DFT results

According to r2SCAN+rVV10, tetragonal Sc$_4$SbTe$_3$ [I4/mmm, tetragonal] has an atomic volume of 25.2 Å³/atom.
According to r2SCAN, rhombohedral Sc$_4$ZnAl$_3$ [R$\bar{3}$m, rhombohedral] has an atomic volume of 19.0 Å³/atom.
According to r2SCANh, monoclinic Sr$_8$Hf$_7$ZrN$_{16}$ [C2/m, monoclinic] has an atomic volume of 14.3 Å³/atom.
At the r2SCAN+rVV10 level, CdAu2SnSe3S [Cm] shows an atomic volume of 25.9 Å³/atom.
At the r2SCAN level, Ba8Nb7ReO28 [Cm] shows an atomic volume of 20.1 Å³/atom.
At the r2SCAN+rVV10 level, Cu2MgSiSe3S [Pmn21] shows an atomic volume of 20.8 Å³/atom.
At the r2SCAN level, NaMg4Pd5 [P4/mmm] shows an atomic volume of 16.2 Å³/atom.
According to HSE06, tetragonal Sc$_2$SiS [I4$_1$/amd, tetragonal] has an atomic volume of 19.1 Å³/atom.
At the r2SCAN level, orthorhombic CaPtP [Pmc2$_1$, orthorhombic] shows an atomic volume of 19.7 Å³/atom.
According to r2SCAN+rVV10, Cd3In2Te6 [C2] has an atomic volume of 34.9 Å³/atom.
According to r2SCAN, hexagonal CoNiGe [P6$_3$/mmc, hexagonal] has an atomic volume of 11.5 Å³/atom.
Measurements on Hf2CuSb3 (P-4m2) find a volume of 22.03 Å³/atom (diffraction). According to r2SCAN, tetragonal Hf$_2$CuSb$_3$ [P$\bar{4}$m2, tetragonal] has an atomic volume of 21.7 Å³/atom.
At the r2SCAN+rVV10 level, Hg6Cd [P4/mmm] shows an atomic volume of 24.9 Å³/atom.
When BaCa(CO3)2 (P321) is measured, the volume is 13.41 Å³/atom (diffraction). According to r2SCAN, paralstonite BaCa(CO$_3$)$_2$ has an atomic volume of 13.3 Å³/atom.
At the r2SCAN level, Nb3AlC [Pm-3m] shows an atomic volume of 15.8 Å³/atom.
According to HSE06, monoclinic Ca$_2$LaTaO$_6$ [Pc, monoclinic] has an atomic volume of 13.6 Å³/atom.
According to r2SCAN, LiSr2NiN2 [Pmmm] has an atomic volume of 17.4 Å³/atom.
According to r2SCAN, LaCu4AlH [Pm] (no spin) has an atomic volume of 14.1 Å³/atom.
In the lab, PtAl2 (Fm-3m) shows a volume of 17.20 Å³/atom (diffraction). At the r2SCAN+rVV10 level, fluorite-type PtAl$_2$ shows an atomic volume of 17.1 Å³/atom.
According to r2SCAN, tetragonal Ti$_2$MoPb [P4/mmm, tetragonal] has an atomic volume of 17.8 Å³/atom.
According to r2SCAN, cubic Y$_8$Pd$_7$AgBi$_8$ [F$\bar{4}$3m, cubic] has an atomic volume of 25.2 Å³/atom.
In the lab, Ba2CdSe3 (Pnma) shows a volume of 30.79 Å³/atom (diffraction). At the r2SCAN level, Ba2CdSe3 [Pnma] shows an atomic volume of 31.7 Å³/atom.
According to r2SCANh, rhombohedral ZrSnNb$_2$(PO$_4$)$_6$ [R3, rhombohedral] has an atomic volume of 14.5 Å³/atom.
According to r2SCAN, tetragonal PtAg$_8$ [I4/mmm, tetragonal] has an atomic volume of 17.0 Å³/atom.
According to r2SCAN, Mg24NiB8N24 [P3m1] (no spin) has an atomic volume of 12.4 Å³/atom.
At the r2SCAN level, rhombohedral CaGeF$_6$ [R$\bar{3}$, rhombohedral] shows an atomic volume of 14.2 Å³/atom.
According to r2SCAN+rVV10, Ti3InB [Pm-3m] has an atomic volume of 16.0 Å³/atom.
According to r2SCAN+rVV10, Cd2MnTe3 [P3m1] has an atomic volume of 33.4 Å³/atom.
According to r2SCAN, NaAsO₂NH [R3̄] has an atomic volume of 12.7 Å³/atom.
According to r2SCAN, rhombohedral YMg$_3$V$_4$O$_{12}$ [R3, rhombohedral] (spin-paired calculation) has an atomic volume of 9.8 Å³/atom.
According to r2SCAN, triclinic CsGeTaS$_5$ [P$\bar{1}$, triclinic] has an atomic volume of 27.6 Å³/atom.
As measured, Li3TaO4 (C2/c) has a volume of 9.43 Å³/atom (293 K, diffraction). According to HSE06, β-Li$_3$TaO$_4$ [C2/c, monoclinic] has an atomic volume of 9.3 Å³/atom.